According to DFT (r2SCAN), Cd3ZnTe4 (space group P-43m) has a theoretical E_gap of 1.29 eV. According to LAK, the (010) facet of ordered Hf0.5Zr0.5O2 (space group Pmmn) (5.4 Å film) has a theoretical E_gap of 2.94 eV. According to DFT (PBEsol), the (001) facet of body-centered cubic Nb (13.2 Å film) has a theoretical E_gap of 0.00 eV. As measured, bulk Nb (Im-3m) has a band gap of 0 eV (a metal, no gap). According to DFT (r2SCAN), the (100) facet of Pt5PdSi3 (space group C2) (6.1 Å film) has a theoretical E_gap of 0.00 eV. At the hybrid DFT (HSE06) level, 6H-CdI2 (space group P3m1) shows a theoretical E_gap of 3.18 eV. Experimentally, CdI2 (hexagonal) has a band gap of 3.47 eV. According to DFT (PBEsol), In4AlGaAs6 (space group Cm) (remark: doubtful: the gap is so narrow that the bands may be crossed or inverted) has a theoretical E_gap of 0.02 eV. According to DFT (r2SCAN), ordered Mg0.5Zn0.5S0.75Se0.25 (space group P3m1) has a theoretical E_gap of 2.60 eV. At the PBE+D3(BJ) level, ilmenite CdSnO3 (space group R-3) shows a theoretical E_gap of 1.08 eV. When it is measured, the band gap is 3.07 eV (ilmenite). According to HSE06@PBE, the (10-10) facet of InGa5P3As3 (space group P31m) (6.0 Å film) has a theoretical E_gap of 1.61 eV. At the DFT (LDA) level, the (10-10) facet of 1T-PdTe2 (10.5 Å film) shows a theoretical E_gap of 0.00 eV. When bulk PdTe2 (P-3m1) is measured, the band gap is 0 eV (a metal, no gap). At the PBEsol+D3(BJ) level, zinc blende SnC shows a theoretical E_gap of 1.03 eV. At the DFT (LDA) level, the (11-20) facet of Zn3S2Se (space group R3m) (3.9 Å film) shows a theoretical E_gap of 3.41 eV.